Computed values

BaLaCoSe4 [I4mm] by HSE -> near-Fermi-level density of states (DOS, window half-width ≈ 0.2 eV) 0.088 states/eV per atom
Zr2Pd3Ag [P4mm] by BEEF-vdW -> near-Fermi-level density of states (DOS, window half-width ≈ 0.2 eV) 0.400 states/eV per atom
WAl3 [Pmm2] by WC+SOC -> near-Fermi-level density of states (DOS, window half-width ≈ 0.2 eV) 0.352 states/eV per atom, average vF 5.053 10⁵ m/s
SrCuSn3 [I4mm] by GGA-PBEsol -> near-Fermi-level density of states (DOS, window half-width ≈ 0.2 eV) 0.303 states/eV per atom, G_VRH 18.74 GPa, E_Hill 50.65 GPa, C11 77.04 GPa, C12 53.40 GPa, C13 40.23 GPa
Pd4InGaAl4 [C2/m], -2% uniaxial strain parallel to [001] by HISS -> near-Fermi-level density of states (DOS, window half-width ≈ 0.2 eV) 0.202 states/eV per atom, ΔE vs. the undeformed cell 3.373 meV/atom, stress along the uniaxial loading direction (positive for tension) -3.308 GPa
LaTiPt2Zn [I-4m2] by DFT-LDA -> near-Fermi-level density of states (DOS, window half-width ≈ 0.2 eV) 1.118 states/eV per atom
Ta2Al3 [Fdd2] by SOGGA -> near-Fermi-level density of states (DOS, window half-width ≈ 0.2 eV) 0.584 states/eV per atom
Ti2CSi [P63/mmc], +0.5% biaxial strain in the (0001) plane by optB86b-vdW (remark: doubtful) -> near-Fermi-level density of states (DOS, window half-width ≈ 0.2 eV) 0.392 states/eV per atom
Al2NiSi [P63/mmc] by MS-PBEl -> near-Fermi-level density of states (DOS, window half-width ≈ 0.2 eV) 0.488 states/eV per atom
Cu2InGaSe2O2 [Fmm2] by GGA-PBEsol -> near-Fermi-level density of states (DOS, window half-width ≈ 0.2 eV) 0.282 states/eV per atom
A15 Ti3Pt by rVV10 -> near-Fermi-level density of states (DOS, window half-width ≈ 0.2 eV) 1.317 states/eV per atom
Nb5Cr [Cmmm] by HSE -> near-Fermi-level density of states (DOS, window half-width ≈ 0.2 eV) 0.966 states/eV per atom
W3TiC4 [Cmmm] by HSE -> near-Fermi-level density of states (DOS, window half-width ≈ 0.2 eV) 0.343 states/eV per atom
FeAu [P4/nmm] by r²SCAN -> near-Fermi-level density of states (DOS, window half-width ≈ 0.2 eV) 0.652 states/eV per atom, average vF 4.656 10⁵ m/s, spin polarisation of the electronic states near the Fermi level -56.79 %, max. atomic spin moment ms 3.046 μB; vs experiment: FeAu (P4/mmm): ordered moment 2.5 μB (film, for Fe)
Ti2BN [Cmcm], +1.5% shear strain between [100] and [010] by BLYP -> near-Fermi-level density of states (DOS, window half-width ≈ 0.2 eV) 0.373 states/eV per atom
InGeSb2 [R-3m], at the lattice parameters of InSnSb2 by DFT-LDA -> near-Fermi-level density of states (DOS, window half-width ≈ 0.2 eV) 0.630 states/eV per atom, average vF 9.011 10⁵ m/s
Al5N2AsSb2 [R3m] by DFT-LDA -> near-Fermi-level density of states (DOS, window half-width ≈ 0.2 eV) 0.320 states/eV per atom
LaYAg2 [Amm2] by r²SCAN+SOC -> near-Fermi-level density of states (DOS, window half-width ≈ 0.2 eV) 0.907 states/eV per atom, average vF 2.875 10⁵ m/s
La2MnCoSi6 [Amm2], under biaxial strain of -1.5% in the (001) plane by r²SCAN -> near-Fermi-level density of states (DOS, window half-width ≈ 0.2 eV) 0.407 states/eV per atom, ΔE vs. the undeformed cell 5.314 meV/atom, ⟨σ∥⟩ (tension positive) -3.358 GPa
HfPd2P2 [P-3m1] by AM05 -> near-Fermi-level density of states (DOS, window half-width ≈ 0.2 eV) 0.610 states/eV per atom
TiNb2Sb [Ama2] by mBEEF -> near-Fermi-level density of states (DOS, window half-width ≈ 0.2 eV) 1.123 states/eV per atom
hexagonal yttrium disilicide by r²SCAN -> near-Fermi-level density of states (DOS, window half-width ≈ 0.2 eV) 0.553 states/eV per atom, average vF 7.393 10⁵ m/s
MnSeF [P3m1], [11-20], [1-100] shear strain component = +2.25% by rVV10 -> near-Fermi-level density of states (DOS, window half-width ≈ 0.2 eV) 0.378 states/eV per atom, average vF 2.810 10⁵ m/s, spin polarisation of the electronic states near the Fermi level 99.70 %, max. atomic spin moment ms 3.763 μB, ΔE vs. the undeformed cell 0.347 meV/atom, shearing stress (τ) 0.297 GPa
NiSbAs [Pmn21] by r²SCAN -> near-Fermi-level density of states (DOS, window half-width ≈ 0.2 eV) 0.406 states/eV per atom
Sc2Ir3Ga [R-3m] by HISS -> near-Fermi-level density of states (DOS, window half-width ≈ 0.2 eV) 0.463 states/eV per atom
InGeTe2 [R-3m], +0.5% uniaxial strain parallel to [1-100] by vdW-DF3-opt1 -> near-Fermi-level density of states (DOS, window half-width ≈ 0.2 eV) 0.435 states/eV per atom, average vF 7.244 10⁵ m/s
AgCu2SbTe4 [I-42m] by optB86b-vdW -> near-Fermi-level density of states (DOS, window half-width ≈ 0.2 eV) 0.239 states/eV per atom
CoNiCuAl2 [P3m1], +1.5% shear strain between [0001] and [1-100] by GGA-PBEsol -> near-Fermi-level density of states (DOS, window half-width ≈ 0.2 eV) 0.571 states/eV per atom, ΔE vs. the undeformed cell 0.451 meV/atom, shearing stress (τ) 0.746 GPa
hexagonal Pd2Ge by LAK -> near-Fermi-level density of states (DOS, window half-width ≈ 0.2 eV) 0.226 states/eV per atom
Pb2CGe [P-4m2] by DFT-LDA -> near-Fermi-level density of states (DOS, window half-width ≈ 0.2 eV) 0.242 states/eV per atom
HfNbPtSe6 [P3m1] by r²SCAN+rVV10 -> near-Fermi-level density of states (DOS, window half-width ≈ 0.2 eV) 0.292 states/eV per atom
ordered PdGe0.5Si0.5 [Pmc2_1], at the lattice parameters of Ni2GeSi by GGA-PBEsol -> near-Fermi-level density of states (DOS, window half-width ≈ 0.2 eV) 0.182 states/eV per atom